Simulation summary

GW (G0W0@PBE) run on rock-salt sodium bromide in Fm-3m, cubic finished: calculated smallest direct gap = 6.489 eV [experiment: band gap 7.4 eV]
r²SCAN+D3(BJ) run on WMoS2Se2 in P-3m1, trigonal, uniaxially strained by -1% along [1-100] finished: calculated smallest direct gap = 1.448 eV [experiment: WMoS2Se2 (alloy, P63/mmc): optical gap 1.74 eV (nanostructure, UV-Vis absorbance)]